Computed values

NaCl [Fm-3m] (on the lattice of NaBr) was studied in GW (G₀W₀@LDA), where its computed band gap equals 7.5 eV. Experimentally, unstrained NaCl (rock-salt, Fm-3m) has a band gap of 8.5 eV (approximate). LaTe [P6$_{3}$/mmc] was studied in PBEsol, where its computed band gap equals 0.0 eV. In experiments on LaTe (NaCl type, Fm-3m), the band gap is 0 eV (a metal, no gap). ordered K$_{2}$Te$_{0.75}$Se$_{0.25}$ [Pm-3m] was studied in PBE0@PBE, where its computed band gap equals 3.6 eV. Within r2SCAN, ZnO (at 6 GPa) is found to have a computed band gap of 1.3 eV. In experiments on ZnO (P63mc) at ambient pressure, the band gap is 3.37 eV (powder, 10 K, photoluminescence). rutile HfO$_{2}$ was studied in HSE06@PBE, where its computed band gap equals 5.8 eV. As measured, HfO2 (phase not stated) has a band gap of 5.8 eV (approximate). Within LDA, B19 WIr (+1.5% biaxial strain in the (001) plane) is found to have a computed band gap of 0.0 eV. NaPCO [R3m] was studied in PBEsol, where its computed band gap equals 2.6 eV. CsK2Bi [Fm-3m] (on the lattice of CsK2Sb) was studied in PBE0@PBE, where its computed band gap equals 1.7 eV. wurtzite GeC (+2% biaxial strain in the (0001) plane, other dimensions held) was studied in B3LYP, where its computed band gap equals 3.8 eV. ordered AlP$_{0.5}$As$_{0.5}$ [P-4m2] (+1% biaxial strain in the (001) plane) was studied in r2SCAN, where its computed band gap equals 1.6 eV. Within PBE, delta-TiH2 [Fm-3m] (at 1.5 GPa) is found to have a computed band gap of 0.0 eV. In experiments on TiH2 (Fm-3m) at ambient pressure, the band gap is 0 eV (metallic, no gap). rorisite (CaFCl) (+3% biaxial strain in the (001) plane, other dimensions held) was studied in HSE06@PBE, where its computed band gap equals 7.4 eV. cubic SrCl$_{2}$ (at 1.5 GPa) was studied in GW (G₀W₀@LDA) (remark: doubtful: the step to a band edge, which was taken from another method's bands, may not hold here), where its computed band gap equals 7.8 eV. When SrCl2 (Fm-3m) at ambient pressure is measured, the band gap is 7.5 eV. rock-salt SrS (+0.75% biaxial strain in the (001) plane) was studied in GW (G₀W₀@PBE), where its computed band gap equals 3.9 eV. Measurements on unstrained SrS (Fm-3m) find a band gap of 4.1 eV. Within rev-vdW-DF2, hexagonal CdTe (at 4.5 GPa) is found to have a computed band gap of 0.8 eV. Measurements on CdTe (P63mc) find a band gap of 1.47 eV (film, UV-Vis absorption). Within PBEsol, rock-salt CaSe [Fm-3m] is found to have a computed band gap of 1.9 eV. Experimentally, CaSe (Fm-3m) has a band gap of 3.85 eV. Within LDA, B2 RhAl (-1.5% uniaxial strain along [111], other dimensions held) is found to have a computed band gap of 0.0 eV. NiAs-type PdSb (+3% biaxial strain in the (0001) plane, other dimensions held) was studied in LDA, where its computed band gap equals 0.0 eV. In experiments on unstrained PdSb (B8_1, P63/mmc), the band gap is 0 eV (a metal, no gap). B2AsSb [R3m] was studied in HSE06@PBE, where its computed band gap equals 1.2 eV. Within GW (G₀W₀@PBEsol), LiF [Fm-3m] (+1% uniaxial strain along [001]) is found to have a computed band gap of 13.5 eV. In the lab, unstrained LiF (NaCl structure, Fm-3m) shows a band gap of 13.6 eV. Within GLLB-SC, MgZnSe2 [R-3m] is found to have a computed band gap of 1.2 eV. Within HSE06@PBE, cubic BAs [F-43m] is found to have a computed band gap of 1.8 eV. In the lab, BAs (F-43m) shows a band gap of 1.82 eV (cubic (zinc blende), single crystal, 300 K, UV-visible absorption). Heusler TiNi$_{2}$Ga [Fm-3m] was studied in r2SCAN, where its computed band gap equals 0.0 eV. Al$_{2}$Sn [Fm-3m] (on the lattice of Mg2Sn) was studied in r2SCAN, where its computed band gap equals 0.0 eV. zinc-blende BP [F-43m] (+3.38% shear strain between [110] and [001]) was studied in PBEsol, where its computed band gap equals 0.9 eV. Measurements on unstrained BP (F-43m) find a band gap of 2.1 eV (indirect). Li$_{3}$In$_{2}$ [R-3m] (+1.5% shear strain between [1-100] and [0001]) was studied in LDA, where its computed band gap equals 0.0 eV. Within MS2, B2 AgCd is found to have a computed band gap of 0.0 eV. Experimentally, it has a band gap of 0 eV (metallic, no gap). Ga2AlP2As [Cm] was studied in LDA, where its computed band gap equals 1.4 eV. Within HSE06, Pb$_{2}$SnSe$_{3}$ [I4/mmm] (remark: doubtful: the step to a band edge, which was taken from another method's bands, may not hold here) is found to have a computed band gap of 0.0 eV. Measurements on Pb2SnSe3 (alloy, Fm-3m) find a band gap of 0.1 eV (film, doped, 2 K, infrared Landau-level magneto-spectroscopy). delafossite CuRhO2 [R-3m] was studied in PBE, where its computed band gap equals 0.6 eV. In experiments on it, the band gap is 1.9 eV (3-layer polytype, powder, absorption edge in diffuse reflectance). rutile MgF2 [P42/mnm] (at 6 GPa) was studied in GW (G₀W₀@PBE), where its computed band gap equals 11.8 eV. As measured, MgF2 (P42/mnm) at ambient pressure has a band gap of 12.4 eV (reflectance). Within PBEsol, NaNbS2 [P63/mmc] (on the lattice of NaNbSe2) is found to have a computed band gap of 0.3 eV.